Simulation summary

InGa4PAs4 [Imm2]; MACE-MPA-0 (machine-learned potential); atomic volume: 24.2 Å³/atom
In5 N2 P3 (010) [Cm, #8], 7.8 Å thick; DFT (PBEsol); E_surf: 0.72 J/m²
Y3Co2Sn3 [C2/m], (010) surface, 8.6 Å film; HSE12s; near-Fermi-level density of states (DOS, window half-width ≈ 0.2 eV): 0.511 states/eV per atom
USAs [P4/nmm], neutral S vacancy, 24-atom cell, from the pure elements; DFT (r2SCAN); defect formation enthalpy ΔH_f: 4.61 eV
RuSbAs [P21/c], (010) surface, 16.1 Å film; TM; electron affinity (EA): 4.78 eV
Mg1 O3 Zn2 [Pm, #6], Cd on the Zn site (site 4 of 4), on 1 of 16 sublattice sites; r2SCAN+SOC (remark: doubtful: it includes the strain energy of another functional's geometry); energy of substitution: 1.11 eV
Hf2Si [I4/mcm], Sn substituting for Si, 1 in 8; hybrid DFT (HSE06); energy of substitution: 1.56 eV
Cd3 Mg2 Te5 (100) [Imm2, #44], 9.2 Å thick; hybrid DFT (HSE06); computed bandgap energy: 2.66 eV [experiment: Cd0.6Mg0.4Te (alloy, F-43m): band gap 2.35 eV (film, 5 K)]
Pd1 Sb1 Sr1 [P6_3/mmc, #194]; DFT (PBEsol); formation energy per atom: -0.89 eV per atom
Te2 W1 [P-6m2, #187], ultrathin sheet, layer count 2; HISS+SOC; computed smallest direct gap: 1.071 eV
Ga3 In1 La4 O12 [P-1, #2]; hybrid DFT (HSE06); formation energy per atom: -2.79 eV per atom
VSnO4 [I41md], (110) surface, 13.9 Å film; DFT (r2SCAN); magnetic moment: 0.17 μB/atom
Cs2 H1 Sb1 Sn1 [P-1, #2], neutral Cu interstitial, pure-element reservoirs, 30-atom supercell; MACE-MPA-0+D3(BJ) (machine-learned potential); defect formation enthalpy ΔH_f: 1.28 eV
C7 Hf5 Ta2 [P-1, #2], neutral C-site vacancy (next to 3 Hf and 3 Ta), pure-element reservoirs, 28-atom supercell; hybrid DFT (HSE06) (remark: doubtful: it includes the strain energy of another functional's geometry); defect formation enthalpy ΔH_f: 1.29 eV
Ge1 O4 Sn2 Zn1 [Pm, #6]; rVV10; electron band mass: 0.42 m₀
Ga3N2P [P3m1], (11-20) surface, 5.1 Å film; HSE12; computed smallest direct gap: 2.221 eV